Simulation summary

r²SCAN run on Ti4GaN2 (space group Cmcm) finished: average volume per atom = 13 Å^3/atom
HSE06+D3 run on SrCuScTe3 (space group #63) finished: average volume per atom = 26 Å^3/atom
r²SCAN run on WHg7As16 (space group P1) finished: average volume per atom = 27 Å^3/atom
r²SCAN run on hexagonal Co3N finished: average volume per atom = 10 Å^3/atom
r2SCAN+rVV10 run on BaGe2O5 (space group #64) finished: average volume per atom = 12 Å^3/atom
r²SCAN run on AlHf6N3 (space group #11) finished: average volume per atom = 15 Å^3/atom
r2SCAN+rVV10 run on CuNbTe2 (space group #6), spin-paired calculation finished: average volume per atom = 23 Å^3/atom
r²SCAN run on CuMg3O4 (space group #140) finished: average volume per atom = 9 Å^3/atom
PBEsol run on NdMg5Ni (space group #63) finished: average volume per atom = 21 Å^3/atom; vs experiment: volume = 22.02 Å³/atom (293 K, diffraction)
HSE06+D3 run on Sb3AsTe6 (space group #11) finished: average volume per atom = 31 Å^3/atom
r2SCANh run on Mg9Si5 (space group #176) finished: average volume per atom = 19 Å^3/atom
r²SCAN run on Sr5Au2O8 (space group #139) finished: average volume per atom = 15 Å^3/atom; vs experiment: Sr5Au2O8 (F222): volume = 14.97 Å³/atom (diffraction)
r2SCANh run on Ca32Ti7MoN32 (space group #1) finished: average volume per atom = 16 Å^3/atom
r2SCAN+U run on SrCu2O2 (space group #141) finished: average volume per atom = 15 Å^3/atom
r²SCAN run on TiMnSi2 (space group #55) finished: average volume per atom = 13 Å^3/atom
r2SCAN+rVV10 run on Ga3SbTe3 (space group #8) finished: average volume per atom = 31 Å^3/atom
r2SCAN+rVV10 run on ScZr2Si2 (space group P4/mbm) finished: average volume per atom = 19 Å^3/atom
r2SCAN+rVV10 run on BiGe2Te4 (space group #12) finished: average volume per atom = 31 Å^3/atom
HSE06 run on BeCdGe2P4 (space group I-4) finished: average volume per atom = 20 Å^3/atom
r²SCAN run on Ba4Cu (space group #64), spin-paired calculation finished: average volume per atom = 55 Å^3/atom
r²SCAN run on Ca3PtBi2 (space group Pnma) finished: average volume per atom = 29 Å^3/atom
r2SCAN+D4 run on UNBr (space group #166) finished: average volume per atom = 22 Å^3/atom; vs experiment: UNBr (P4/nmm): volume = 20.61 Å³/atom (diffraction)
r²SCAN run on Nb3Se4 (space group #176) finished: average volume per atom = 22 Å^3/atom; vs experiment: volume = 21.48 Å³/atom (diffraction)
r2SCAN+rVV10 run on spinel CuIr2S4 finished: average volume per atom = 17 Å^3/atom; vs experiment: volume = 17.05 Å³/atom (295 K, diffraction)